DFT results

Q: What does PET-OMat-S (machine-learned potential) give for a Bi dopant on a Ta site in hexagonal ordered Ta0.5Nb0.5N (P-6m2) (1 of 9 replaced)?
A: The ΔE_sub is 6.09 eV.

Task: estimate the LDA result for the (10-10) face of hexagonal rubidium graphite (RbC8) (P6/mmm) (film 12.8 angstroms in thickness).
Answer: mean distance to the closest neighbouring atom 1.593 angstrom, z_max − z_min of the slab's atomic positions 13.51 angstrom and closest atom–atom distance 1.418 angstrom

Q: What does PBE+D3(BJ) give for monoclinic NbWN2I2 (Cm)?
A: The DOS near EF (about ±0.2 eV) is 0.322 states/eV per atom.

Q: What does PW91 give for the (010) face of monoclinic CaZrCo4Si4 (C2/m) (film 3.8 angstroms in thickness)?
A: The WF is 4.01 eV.

Task: estimate the PBE result for a S dopant on a Se site in tetragonal CZTSe (Cu2ZnSnSe4) (I-42m) (1 of 16 replaced) (remark: doubtful: it includes the strain energy of another functional's geometry).
Answer: ΔE_sub -0.10 eV

Task: estimate the PBEsol result for the (11-20) face of rhombohedral TiRh (R-3m) (film 7.3 angstroms in thickness).
Answer: mean distance to the closest neighbouring atom 2.556 angstrom, z_max − z_min of the slab's atomic positions 5.860 angstrom and closest atom–atom distance 2.486 angstrom

Task: estimate the r2SCAN+D3(BJ) result for monoclinic Al4In2Ga2Te3Se5 (Pm).
Answer: E_form -0.60 eV per atom

Q: What does PET-OMat-S (machine-learned potential) give for trigonal Ge7C (P-3m1)?
A: The bulk elastic modulus is 66 GPa.

Q: What does PBE+D3(BJ) give for the (100) face of orthorhombic KLaC2O6 (Pmn2_1) (film 10.2 angstroms in thickness) (remark: doubtful: it includes the strain energy of another functional's geometry)?
A: The surface formation energy is 0.90 J/m².

Task: estimate the PBE result for a (001)-cut slab of palladium (Pd) (~10 Å thick, outermost Pd replaced by Co).
Answer: DOS near EF (about ±0.2 eV) 1.238 states/eV per atom, spin polarization P close to the Fermi level -71.55 % and maximum local spin moment 2.101 μ_B

Q: What does LDA give for a sheet of r-BN (R3m) (5 layers)?
A: The energy of cleavage is 0.16 J/m².

Q: What does LAK give for the (0001) face of rhombohedral Ag3AuS2 (R32) (film 5.5 angstroms in thickness)?
A: The E_vac − E_VBM is 5.34 eV.

Q: What does PBE give for the (11-20) face of trigonal Mg2CdZnO4 (P3m1) (film 6.7 angstroms in thickness)?
A: The theoretical energy gap is 1.73 eV.

Task: estimate the PBEsol result for rhombohedral CdZn5S6 (R3m).
Answer: lattice constant a 3.833 angstrom and cell length c 56.84 angstrom

Task: estimate the PBEsol result for a Pd dopant on a Cu site in rhombohedral copper chromium disulfide (CuCrS2) (R3m) (1 of 7 replaced).
Answer: total magnetic moment per cell 20 μ_B and maximum local spin moment 2.779 μ_B

Q: What does rev-vdW-DF2 give for a sheet of ReSTe (R3m) (1 layer)?
A: The energy of cleavage is 0.54 J/m².

Q: What does PBE+D3 give for the (001) surface of Na3PS4 (I-43m) (13.8 Å film)?
A: The theoretical minimum direct band gap is 2.425 eV.
As measured, bulk Na3PS4 (P-421c) has a band gap of 4.05 eV (powder, UV-vis diffuse reflectance).

Task: estimate the PBEsol result for the (100) face of tetragonal KNi2Se2 (I4/mmm) (film 7.8 angstroms in thickness).
Answer: WF 3.84 eV

Q: What does PBEsol give for the (11-20) face of trigonal FeNiTe2 (P-3m1) (film 5.8 angstroms in thickness) (remark: doubtful)?
A: The mean distance to the closest neighbouring atom is 2.445 angstrom, the z_max − z_min of the slab's atomic positions is 4.037 angstrom and the closest atom–atom distance is 2.397 angstrom.

Task: estimate the rev-vdW-DF2 result for a two-dimensional crystal of rhombohedral GeSiO3 (R-3) (2 layers thick).
Answer: hole effective mass mh* harmonically averaged over directions 1.024 m_0

Q: What does PBE give for Li3Cu2O4 (C2/m)?
A: The lattice constant a is 10.30 angstrom, the b-axis length is 2.773 angstrom, the cell length c is 7.340 angstrom and the angle between the a and c axes of the conventional cell is 113.0 deg.
Measurements on Li3Cu2O4 (C2/m) find a = 9.946, b = 2.778, c = 7.26 Å (powder, diffraction, on the paper's own axes).

Q: What does PBEsol give for the (11-20) face of rhombohedral AlBiO3 (R-3) (film 7.6 angstroms in thickness)?
A: The surface formation energy is 0.81 J/m².

Task: estimate the revPBE result for the (11-20) face of wurtzite gallium antimonide (film 6.6 angstroms in thickness).
Answer: E_vac − E_VBM 4.85 eV
When GaSb (F-43m) is measured, the ionisation energy is 4.76 eV.

Q: What does PBEsol give for trigonal Na2AgCu3Cl6 (P31m) (remark: doubtful)?
A: The hole effective mass mh* harmonically averaged over directions is 1.031 m_0.

Task: estimate the PBEsol result for cubic Cs4SnPb3I12 (Im-3m).
Answer: E_form -1.14 eV per atom

Q: What does PET-MAD-S 1.6 (machine-learned potential) give for Ga2AlBAs4 (Pm)?
A: The Hill shear modulus is 53.50 GPa, the VRH Young's modulus is 130.2 GPa, the largest normal-mode wavenumber at the simulation cell's Brillouin-zone center is 578.8 cm-1 and the enthalpy of mixing ΔH_mix from the Pmn21 end members GaAlAs2 and GaBAs2 is 48.60 meV atom⁻¹.

Q: What does PBEsol give for the (110) face of cubic rhodium (Rh) (Fm-3m) (film 4.0 angstroms in thickness)?
A: The WF is 4.52 eV.
In experiments on the (110) surface of Rh (Fm-3m), the work function is 4.8 eV ((110) face).

Q: What does r²SCAN give for Si5Ge3 (P-43m)?
A: The E_form is 0.02 eV per atom.

Q: What does PBE give for monoclinic ordered Sn0.5Ge0.5C (P2_1/m)?
A: The V/N is 14.7 Å^3/atom.

Q: What does LDA give for a Sn dopant on an Al site (site 5 of 5) in monoclinic GaAl5N6 (Cm) (with 6.67% tin)?
A: The total magnetic moment per cell is 0.925 μ_B and the maximum local spin moment is 0.168 μ_B.

Task: estimate the PBE result for the (110) face of tetragonal TiCuAl2 (P4/mmm) (film 8.1 angstroms in thickness).
Answer: theoretical energy gap 0.00 eV

Q: What does PBEsol give for a neutral W vacancy in hexagonal tungsten disulfide (WS2) (P6_3/mmc) (24-atom supercell, W-rich conditions) (remark: doubtful: it includes the strain energy of another functional's geometry)?
A: The E_f is 6.53 eV.